Li2SrTaNbO7 (P4/nmm) was studied in MACE-MPA-0 (machine-learned potential), where its volume equals 12.4 Å³/atom. Ta2O5 (No. 55) was studied in PBE, where its volume equals 17.6 Å³/atom. In experiments on Ta2O5 (Pmmm), the volume is 12.73 Å³/atom (diffraction). Within rev-vdW-DF2, ordered RuGe0.5Si0.5 (No. 225) is found to have a volume of 13.4 Å³/atom. Within LDA, ordered Ga1.5Al1.5NP2 (No. 8) (+1.6% biaxial strain in the (010) plane) is found to have a volume of 16.9 Å³/atom. A15 Nb3Pt (Pm-3n) (+1.5% biaxial strain in the (111) plane) was studied in PBEsol, where its volume equals 17.1 Å³/atom. Measurements on unstrained Nb3Pt (Pm-3n) find a volume of 16.96 Å³/atom (diffraction). ZrVP (Pnma) (-1.5% biaxial strain in the (100) plane) was studied in PBEsol, where its volume equals 14.7 Å³/atom. When unstrained ZrVP (Pnma) is measured, the volume is 15.39 Å³/atom (diffraction). Within r2SCAN, SnSi2O6 (No. 21) is found to have a volume of 16.2 Å³/atom. Within PBEsol, AlB2-type TaB2 (at 6 GPa) is found to have a volume of 8.9 Å³/atom. As measured, TaB2 (P6/mmm) at ambient pressure has a volume of 8.90 Å³/atom (diffraction). Within PBEsol, rutile-type SiO2 (-2.4% uniaxial strain along [110]) is found to have a volume of 7.7 Å³/atom. When unstrained SiO2 (P42/mnm) is measured, the volume is 7.77 Å³/atom (diffraction). Within PBEsol, c-BN (at 4.5 GPa) is found to have a volume of 5.8 Å³/atom. In the lab, BN (F-43m) at ambient pressure shows a volume of 5.91 Å³/atom (diffraction). NaNbO3 (No. 160) (-1.5% biaxial strain in the (0001) plane) was studied in r2SCAN, where its volume equals 12.2 Å³/atom. In the lab, unstrained NaNbO3 (Pbcm) shows a volume of 11.88 Å³/atom (diffraction). Fe (No. 225) was studied in TPSS (remark: doubtful), where its volume equals 10.0 Å³/atom. In experiments on Fe (Fm-3m), the volume is 11.58 Å³/atom (diffraction). Within PBEsol, Ba2VCrO6 (No. 123) is found to have a volume of 12.0 Å³/atom. ordered Ga1.5Al1.5Sb1.5As0.5Bi (No. 8) (at 3 GPa) was studied in LDA, where its volume equals 26.5 Å³/atom. Within LDA, LiNbO3-type LiTaO3 is found to have a volume of 10.2 Å³/atom. When it is measured, the volume is 10.57 Å³/atom (293 K, diffraction). DyMn6Al6 (No. 71) was studied in PBE, where its volume equals 14.6 Å³/atom.